DFT results

Q: What does HSE06 hybrid DFT give for Sm₂Th₂UO₁₀ (R3̄m) (remark: 4f levels left out)?
A: The computed min. direct gap is 3.07 eV.

Q: What does r2SCAN meta-GGA give for RaO (Fm3̄m)?
A: The computed min. direct gap is 2.24 eV.

Q: What does HSE06 hybrid DFT give for Al₃RuO₆ (R3̄c)?
A: The computed min. direct gap is 2.39 eV and the computed Eg^SOC is 2.35 eV.

Task: estimate the HSE06 hybrid DFT result for LuPaO₄ (I4₁/amd).
Answer: computed min. direct gap 4.50 eV

Q: What does HSE06 hybrid DFT give for Ru2HfGe (Fm-3m)?
A: The computed min. direct gap is 0.58 eV and the computed Eg^SOC is 0.49 eV.

Task: estimate the HSE06 hybrid DFT result for Cs₈RaTi₂O₉ (P1).
Answer: computed min. direct gap 2.96 eV

Task: estimate the HSE06 hybrid DFT result for Hf₂SnO₅ (Pca2₁).
Answer: computed min. direct gap 3.29 eV and computed Eg^SOC 3.06 eV

Q: What does r2SCAN+U give for BiNiO3 (R3)?
A: The computed min. direct gap is 1.20 eV.

Task: estimate the HSE06 hybrid DFT result for Rb₃HTe (Pm3̄m).
Answer: computed min. direct gap 3.56 eV

Q: What does HSE06+D3 give for LaAlN2 (I-42d)?
A: The computed min. direct gap is 3.34 eV, the computed Eg^SOC is 3.19 eV, the theoretical density is 5.98 g/cc and the energy above the lowest-energy combination of other phases is 175 meV per atom.

Task: estimate the HSE06 hybrid DFT result for YGeTe3 (P-31c).
Answer: computed min. direct gap 1.74 eV and computed Eg^SOC 1.19 eV

Q: What does HSE06 hybrid DFT give for GdAsO₄ (P2₁/c)?
A: The computed min. direct gap is 6.08 eV.

Task: estimate the HSE06 hybrid DFT result for YZr₂O₅Cl (P2₁/c).
Answer: computed min. direct gap 5.20 eV

Q: What does HSE06 hybrid DFT give for In₆Ga₆O₁₅(AsO₄)₂ (P321)?
A: The computed min. direct gap is 2.64 eV and the computed Eg^SOC is 2.49 eV.

Q: What does HSE06 hybrid DFT give for SnWO₄ (Pnna)?
A: The computed min. direct gap is 2.15 eV.
Measurements on SnWO4 (β, P213) find an optical gap of 2.91 eV (powder, microcubes).

Task: estimate the HSE06 hybrid DFT result for Li₃TaO₄ (P2/c).
Answer: computed min. direct gap 6.24 eV, theoretical density 5.91 g/cc and energy above the lowest-energy combination of other phases -19 meV per atom
When Li3TaO4 (alloy, Fm-3m) is measured, the smallest direct gap is 4.95 eV (diffuse reflectance).